DFT results

Q: What does LDA give for Si2GeN4 (P21/m)?
A: The atomic volume is 10.9 A^3/atom.

Task: estimate the SevenNet-l3i5 (machine-learned potential) result for BaSrIrO4 (I4mm, #107) (+0.8% (001) biaxial strain).
Answer: ΔE vs. the undeformed cell 1.252 meV per atom and mean in-plane normal stress in the tension-positive convention 1.604 GPa

Q: What does PET-OMat-S+D3(BJ) (machine-learned potential) give for Ba2BiSbO6 (Fm-3m, #225) (+1.2% (001) biaxial strain)?
A: The ΔE vs. the undeformed cell is 3.797 meV per atom and the mean in-plane normal stress in the tension-positive convention is 3.088 GPa.

Q: What does LDA+U give for lanthanum copper oxysulfide (P4/nmm, #129)?
A: The calculated bandgap energy is 2.05 eV.
As measured, LaCuOS (P4/nmm) has a band gap of 3.1 eV (298 K).

Task: estimate the SevenNet-l3i5 (machine-learned potential) result for BaCuIrAs2 (I-4m2).
Answer: bulk modulus K 66 GPa

Q: What does PBE give for Ta2NbSi6 (C222, #21) (at 5 GPa)?
A: The distance from tantalum to the furthest atom in its first coordination sphere is 2.812 Å and the change in cell volume is -2.584 %.

Q: What does PBEsol give for SnSi3 (R3m, #160) (+1.5% (0001) biaxial strain)?
A: The εzz (z normal to the (0001) plane) is -0.720 %.

Task: estimate the PBE result for InGaP2 (P3m1, #156) (+1.5% (0001) biaxial strain).
Answer: calculated bandgap energy 0.53 eV
Measurements on unstrained Ga0.5In0.5P (alloy, F-43m) find a band gap of 1.98 eV.

Task: estimate the r2SCAN+rVV10 result for InBN2 (P-6m2) (remark: doubtful: two programs disagree under rev-vdW-DF2).
Answer: c lattice constant 6.654 Å

Q: What does RPBE give for Sr2TiNbO6 (P4/mmm)?
A: The atomic volume is 13.1 A^3/atom.

Q: What does PBEsol give for Co3NiSi8 (Cmmm) (-1% uniaxial strain along [010])?
A: The density of states N(E) averaged over approximately EF ± 0.4 eV is 0.257 states/eV per atom, the ΔE vs. the undeformed cell is 0.602 meV per atom and the uniaxial stress σ (positive in tension) is -1.467 GPa.

Task: estimate the RPBE result for half-Heusler ScAuSn (F-43m, #216) ([001] axis strained uniaxially by -1.5%).
Answer: atomic volume 23.4 A^3/atom
When unstrained ScAuSn (F-43m) is measured, the volume is 22.04 Å³/atom (diffraction).

Q: What does PBEsol give for wurtzite AlSb (P63mc) (-2.25% biaxial strain in the (10-10) plane, other dimensions held) (remark: doubtful)?
A: The mean electronic dielectric constant ε∞ is 11.44.
In the lab, unstrained AlSb (F-43m) shows an electronic permittivity of 10.2 (optical dielectric constant).

Task: estimate the PBE result for Sr2H3I (P-3m1, #164).
Answer: effective mass of electrons 0.58 m₀

Q: What does r²SCAN give for fluorite-type magnesium fluoride?
A: The calculated Eg (direct) is 8.090 eV.
Experimentally, MgF2 (P42/mnm) has a band gap of 12.2 eV.

Task: estimate the PBEsol result for Zn2SSe (P3m1, #156).
Answer: c33 135.9 GPa, c44 25.49 GPa, ν_VRH 0.311, longitudinal sound speed in the polycrystalline material 4.810 km/s, isotropic aggregate VS 2.519 km/s and Debye temperature (elastic) 305.0 K

Q: What does GFN1-xTB (tight binding) give for wurtzite indium phosphide (applied [11-20]–[1-100] shear of +6.75%)?
A: The ΔE vs. the undeformed cell is 9.918 meV per atom and the shear stress σs is 1.773 GPa.

Q: What does PBEsol give for L12 AlFe3 (Pm-3m)?
A: The atomic volume is 11.7 A^3/atom.

Q: What does rigid-ion Morse (force field) give for Mg2TiGeO6 (R3)?
A: The modulus of rigidity (Hill average) is 84.61 GPa, the E_VRH is 218.7 GPa, the c11 is 349.7 GPa, the c12 is 136.4 GPa, the c13 is 85.56 GPa and the c33 is 284.1 GPa.

Task: estimate the PBEsol result for Pt3PdSi4 (Pm) (+3.6% biaxial strain in the (100) plane).
Answer: density of states N(E) averaged over approximately EF ± 0.2 eV 0.291 states/eV per atom, ΔE vs. the undeformed cell 33.30 meV per atom and mean in-plane normal stress in the tension-positive convention 9.206 GPa

Task: estimate the r²SCAN result for Na3H6VO7 (R3).
Answer: calculated bandgap energy 4.25 eV

Task: estimate the PBE result for Ga2B2N3As (Pmm2, #25).
Answer: crystal density 4.622 g/cm³, mean distance to the closest neighbouring atom 1.773 Å, length of lattice vector a 2.704 Å, b lattice parameter 2.944 Å, c lattice constant 12.55 Å and average first-shell bond length around the Ga site 1.942 Å

Task: estimate the BLYP result for BiIn2GaSe6 (R3, #146).
Answer: hole eff. mass (directional harmonic avg.) 0.595 m₀

Task: estimate the PBEsol result for fluorite-type scandium dihydride (Fm-3m, #225).
Answer: atomic volume 8.8 A^3/atom
In the lab, it shows a volume of 9.12 Å³/atom (diffraction).

Task: estimate the PBEsol result for Bi2FeNiO6 (R3, #146) ([0001] axis strained uniaxially by +2.25%).
Answer: length of lattice vector a 5.428 Å, c lattice constant 13.46 Å, crystal density 9.114 g/cm³, mean distance to the closest neighbouring atom 2.005 Å, shortest Ni–neighbor distance in the first coordination shell 1.980 Å and distance from nickel to the furthest atom in its first coordination sphere 2.066 Å

Q: What does PBE give for SrPbFe4O6 (Cmmm, #65)?
A: The crystal density is 5.997 g/cm³, the mean distance to the closest neighbouring atom is 2.043 Å, the length of lattice vector a is 3.924 Å, the b lattice parameter is 11.57 Å, the c lattice constant is 7.492 Å and the mean bond length between the Fe site and its 4 nearest neighbours is 1.942 Å.

Task: estimate the PBEsol result for Pd2Ni2GeSi (P-6m2, #187).
Answer: ΔHf -0.37 eV per atom

Q: What does r²SCAN give for hexagonal close-packed iridium (-2% (0001) biaxial strain)?
A: The softest optical mode frequency at q = 0 (negative if unstable) is 119.8 cm^-1.

Q: What does optB86b-vdW give for V6PbGe (P-6m2) (remark: doubtful: it includes the strain energy of another functional's geometry)?
A: The ΔHf is 0.05 eV per atom.

Task: estimate the PBEsol result for In2GaAlN4 (R3m, #160).
Answer: atomic volume 13.2 A^3/atom

Q: What does PBE give for Y2CoGa8 (P4/mmm, #123) ([001] axis strained uniaxially by +2%)?
A: The calculated bandgap energy is 0.00 eV.

Q: What does PBE give for RhCu2 (I4/mmm, #139) (in the unit cell of CoCu2)?
A: The mean distance to the closest neighbouring atom is 2.493 Å and the mean bond length between the Rh site and its 12 nearest neighbours is 2.570 Å.